First-principles data

1. Co (space group Fm-3m): CHGNet 0.3.0 (machine-learned potential) bulk modulus 121 GPa; vs measured: bulk modulus 182 GPa (300 K)
2. KLaZrTiO6 (space group P2/m), P = 1.5 GPa: r²SCAN average volume per atom 12.9 Å^3/atom
3. HfTi2VN4 (space group P2/m): AM05 (remark: doubtful) average volume per atom 9.7 Å^3/atom
4. Pt2Ni2Ga3Al3 (space group Pm): r²SCAN DOS within ~0.2 eV of EF 0.208 states/eV per atom
5. Cs4HFBr2 (space group Cmmm): CHGNet 0.3.0+D3(BJ) (machine-learned potential) average volume per atom 36.3 Å^3/atom
6. Mg5S4Te (space group I-4m2): PET-OMat-S (machine-learned potential) enthalpy of formation -1.28 eV/atom
7. LaLuO3 (space group P3m1): GGA-PBEsol average volume per atom 14.3 Å^3/atom
8. WMoSi2C4 (space group P3m1), -0.5% biaxial strain in the (0001) plane: PET-OMAD-S (machine-learned potential) strain energy 0.719 meV per atom, mean in-plane stress σ∥ (positive = tensile) -1.986 GPa
9. Co3Au3Sn2 (space group Amm2): GGA-PBEsol lattice parameter b 5.652 Å, density 12.92 g cm⁻³, mean nearest-neighbor separation 2.594 Å, d_max from Sn to its first coordination shell 2.895 Å
10. CoNiSi (space group F-43m): SevenNet-l3i5 (machine-learned potential) Voigt–Reuss–Hill shear modulus 12.94 GPa, E_Hill 37.91 GPa, c11 190.6 GPa, c12 170.9 GPa, c44 15.58 GPa
11. LiAg2Sn (space group Pm-3m): LAK (remark: doubtful) DOS within ~0.4 eV of EF 0.195 states/eV per atom
12. Hf3Zr2N5 (space group Immm), under uniaxial strain of -3% in the [010] direction: rev-vdW-DF2 DOS within ~0.2 eV of EF 0.285 states/eV per atom
13. tetragonal WO3 (space group P4/nmm): HSE06 computed smallest direct gap 1.660 eV; vs measured: WO3 (P21/c): smallest direct gap 3.5 eV (direct optical gap, photoelectrochemical)
14. RbZrFeAs2 (space group I-4m2), ferromagnetic (101) planes stacked antiferromagnetically: GGA-PBEsol net magnetization 0.00 μB per atom
15. Ni (space group Fm-3m): rSCAN DOS within ~0.2 eV of EF 1.244 states/eV per atom, mean magnitude of the group velocity on the Fermi surface 3.532 10⁵ m/s, spin polarization near the Fermi level -77.11 %, largest on-site spin moment 0.814 μB; vs measured: ordered moment 0.62 μB (for Ni, neutron scattering)
16. Cr3B4 (space group Immm), +2% biaxial strain in the (001) plane: PET-MAD-S 1.6 (machine-learned potential) average volume per atom 8.0 Å^3/atom; vs measured: unstrained Cr3B4 (Immm): volume 8.20 Å³/atom (diffraction)
17. Co2InCu (space group Cm): r²SCAN DOS within ~0.2 eV of EF 0.636 states/eV per atom, mean magnitude of the group velocity on the Fermi surface 3.805 10⁵ m/s, spin polarization near the Fermi level -51.14 %, largest on-site spin moment 1.817 μB
18. GeSc2Se2Te2, sheet: LDA (remark: doubtful) electron affinity χ 5.25 eV
19. LiGaAsCl (space group I212121), ε_biax = +1% in the (010) plane: PET-MAD-S 1.6+D3(BJ) (machine-learned potential) lowest ω_opt(Γ) (< 0 if imaginary) 73.40 cm⁻¹
20. H2ZrTeO6 (space group R-3), P = 16 GPa: GW (G₀W₀@PBE) computed smallest direct gap 5.589 eV
21. AuCuSn8 (space group C222), under uniaxial strain of -1.6% in the [010] direction: vdW-DF-cx strain energy 1.006 meV per atom, axial stress under uniaxial loading (tensile positive) -0.818 GPa
22. BN (space group Fm-3m): GW (G₀W₀@PBE) computed Eg 1.57 eV; vs measured: BN (hexagonal, P63/mmc): band gap 5.97 eV (single crystal)
23. InGa5N6 (space group Cm): GGA-PBE lattice constant a 12.10 Å, lattice parameter b 3.273 Å, lattice constant c 7.812 Å, density 6.093 g cm⁻³, mean nearest-neighbor separation 1.980 Å, lattice parameter β (conventional cell) 105.3 degrees
24. HfTiN2 (space group P-6m2): GGA-PBEsol DOS within ~0.2 eV of EF 0.270 states/eV per atom, Voigt–Reuss–Hill shear modulus 156.9 GPa, E_Hill 396.4 GPa, c11 540.2 GPa, c12 155.3 GPa, c13 129.9 GPa
25. VPtS2Se2 (space group C2/m): PBE+D3(BJ) shortest Pt nearest-neighbour distance 2.390 Å, d_max from Pt to its first coordination shell 2.547 Å
26. SnHfSi2O8 (space group Pmmm), lattice parameters set to SnGeSi2O8 values: HSE06@PBE computed Eg 3.93 eV
27. Pt4S3Se3Te2 (space group Pm), under uniaxial strain of +1.6% in the [010] direction: GGA-PBE DOS within ~0.4 eV of EF 0.234 states/eV per atom
28. Y3In4N7 (space group C2/m): PET-OMat-S (machine-learned potential) average volume per atom 13.8 Å^3/atom
29. MgZn5Se6 (space group Cm): MACE-MPA-0 (machine-learned potential) (remark: without LO-TO splitting) maximum zone-center phonon frequency (no LO-TO splitting) 282 cm⁻¹
30. La2RuAlO6 (space group P4/mmm): GGA-PBEsol average volume per atom 11.4 Å^3/atom
31. BaAgAs (space group P63/mmc), under uniaxial strain of +0.75% in the [0001] direction: GGA-PBE mean transverse normal strain -0.125 %
32. In3GaSe2S2 (space group P3m1): LDA conduction-band effective mass 0.08 m₀